Calculated properties

A15 IrTi₃ (Pm3̄n, No. 223), -1% uniaxial strain along [001] | OFR2 | density of states within about 0.2 eV of the Fermi level: 1.335 states/eV per atom
distrontium iridium tetroxide (P2/m, No. 10) | vdW-DF-cx | density of states within about 0.2 eV of the Fermi level: 0.532 states/eV per atom | spin polarisation near the Fermi level: -64.98 % | largest spin moment on one atom: 0.457 μB [measured: Sr2IrO4 (single-layer Ruddlesden-Popper, tetragonal, I41/acd): ordered moment 0.29 μB (for Ir, neutron powder diffraction)]
Pb2Si3C2Ge3 (R3m) | DFT-r2SCAN | density of states within about 0.2 eV of the Fermi level: 0.187 states/eV per atom
intermetallic Pd₂In₃ (P3̄m1, No. 164), -3% biaxial strain in the (10-10) plane | DFT-PBEsol | density of states within about 0.2 eV of the Fermi level: 0.284 states/eV per atom | mean in-plane stress, positive in tension: -5.699 GPa